First-principles data

At the DFT-HSE06 level, the (001) surface of IrBi2 (C2/m) (5.8 Å film) (remark: doubtful: it includes the strain energy of another functional's geometry) shows a specific surface energy of 0.45 J/m^2.

According to DFT-HSE06, the (010) surface of LaCrOSe2 (C2/m) (5.8 Å film) has a theoretical band-gap energy of 0.98 eV.

According to DFT-HSE06, neutral Al on the Y site in LaYZnAl (F-43m) (supercell of 32 atoms) has a DOS within ~0.4 eV of EF of 0.558 states/eV per atom.

At the DFT-r2SCAN level, LaIrRhAs2 (P4/nmm) shows a DOS within ~0.2 eV of EF of 0.664 states/eV per atom.

At the OFR2 level, TaAu5 (P4/mmm) (remark: doubtful: it includes the strain energy of another functional's geometry) shows an E_f of -0.05 eV atom⁻¹.

According to DFT-PBEsol, a neutral Sn vacancy (4-fold site) in Co3Sn7 (Im-3m) (40-atom cell) has a DOS within ~0.4 eV of EF of 0.463 states/eV per atom.

At the DFT-HSE06 level, substitutional Y on the Ti site in B2 TiRu (Pm-3m) (1 in every 16 substituted) shows a DOS within ~0.4 eV of EF of 0.159 states/eV per atom.

According to HSE06+D3(BJ), substitutional Pb on the Li site (site 1 of 2) in Li3HTeO4 (P2_1/m) (1 in every 12 substituted) has a theoretical largest gap near EF of 2.777 eV and a theoretical energy separation between the highest filled and lowest empty states of 0.000 eV.

According to PBEsol+DMFT, a neutral Sr monovacancy in Sr2MnTe2F2 (P-4m2) (supercell of 28 atoms) has a maximum dynamically screened moment of a d shell in the paramagnetic state of 4.729 μB and a largest instantaneous d-electron local moment of 4.762 μB.

At the DFT-PBEsol level, a neutral Ge vacancy (site 11 of 13) in Sn2Ge13Si (Cm) (32-atom cell, from the pure elements) (remark: doubtful: it relaxed to a cell whose proportions differ from the given one's by over 8%) shows a ΔEf of 1.51 eV.

At the DFT-r2SCAN level, NiAgCu4(11-20) surface (P-3m1) (d_slab = 7.8 Å) shows an average nearest-neighbor distance of 2.447 Å, a slab thickness between the outermost nuclei of 7.332 Å and a minimum interatomic distance of 2.294 Å.

At the WC level, Cs2CaI3Cl (Immm) (remark: doubtful) shows a hole effective mass mh* harmonically averaged over directions of 1.415 m0.

At the r²SCAN+rVV10 level, VRh3(0001) surface (P6_3/mmc) (d_slab = 10.7 Å) shows a workfunction of 5.12 eV.

At the DFT-PBEsol level, substitutional Cd on the Hg site in ordered Hg0.5Zn0.5S (Pmc2_1) (with 12.5% cadmium) shows a theoretical largest gap near EF of 0.647 eV and a theoretical energy separation between the highest filled and lowest empty states of 0.647 eV.

At the DFT-PBEsol level, a neutral Al-on-P antisite (next to 1 Al and 3 In) in In2Al5P3Sb4 (Cm) (42-atom cell) shows a theoretical energy separation between the highest filled and lowest empty states of 0.000 eV.

According to PET-OMat-S (machine-learned potential), a neutral As monovacancy (8-fold site) in Ba2Cd2As3 (C2/m) (42-atom cell, μi = μi(pure element)) has a ΔEf of 1.19 eV.

At the HISS level, a neutral In monovacancy (site 6 of 6) in In6Al2N5P3 (Cm) (supercell of 32 atoms) shows a DOS within ~0.4 eV of EF of 0.263 states/eV per atom.

At the DFT-PBEsol level, Fr2TaCl6 (Fm-3m) shows a cell volume per atom of 31.1 Å³ per atom.

According to MS-B86bl, a neutral Pd-on-Mg antisite in MgPd4In3 (I4/mmm) (32-atom cell, from the pure elements) (remark: doubtful: it includes the strain energy of another functional's geometry) has a ΔEf of 1.07 eV.

At the DFT-HSE06 level, LaBiTe (Pnma) shows a theoretical band-gap energy of 0.49 eV.

At the OFR2 level, Mn (I-43m) (remark: doubtful) shows a DOS within ~0.4 eV of EF of 1.109 states/eV per atom, an electron spin polarization in an energy window around EF of 7.61 % and a largest atomic spin magnetic moment of 3.008 μB. In experiments on Mn (I-43m), the ordered moment is 1.7 μB (for Mn).

According to DFT (LDA), substitutional Pb on the Ga site (site 2 of 2) in ordered In0.5Ga0.5Se (Pmm2) (1 in every 8 substituted) has a theoretical energy separation between the highest filled and lowest empty states of 0.000 eV.

According to DFT-HSE06, trigonal Ge4Sb2Te7 has a theoretical largest gap near EF of 0.597 eV and a theoretical energy separation between the highest filled and lowest empty states of 0.597 eV.

At the PBEsol+DMFT level, ZrNbI6 (C2/m) shows a maximum dynamically screened moment of a d shell in the paramagnetic state of 1.494 μB, a largest instantaneous d-electron local moment of 2.069 μB and a quasiparticle mass enhancement of 2.537.

At the vdW-DF-cx level, AgGe2As3 (Cc) (remark: doubtful: it includes the strain energy of another functional's geometry) shows an E_f of 0.10 eV atom⁻¹.

At the PET-OMat-S (machine-learned potential) level, the (001) surface of YZn2Ge2 (Cmcm) (7.9 Å film) shows a specific surface energy of 0.88 J/m^2.

According to DFT-r2SCAN, Co4NiCu (P3m1) has a total spin moment per cell of 46.74 μB and a largest atomic spin magnetic moment of 1.913 μB.

According to MACE-MPA-0 (machine-learned potential), a neutral Sn-on-Ge antisite in SnGeTe2 (Fdd2) (32-atom cell, from the pure elements) has a ΔEf of -0.36 eV.

At the DFT-r2SCAN level, Ru3Ni (P-6m2) shows a cell volume per atom of 12.9 Å³ per atom.

At the PET-OMat-S (machine-learned potential) level, the (11-20) surface of Zr3NbC2N2 (P-6m2) (4.8 Å film) shows a specific surface energy of 2.48 J/m^2.

According to DFT-PBEsol, CuIrS2(100) surface (P2/m) (d_slab = 17.7 Å) has a VBM depth below vacuum of 3.85 eV.

At the rev-vdW-DF2 level, Ni2AlP(010) surface (P2_1/c) (d_slab = 8.2 Å) shows a workfunction of 4.86 eV.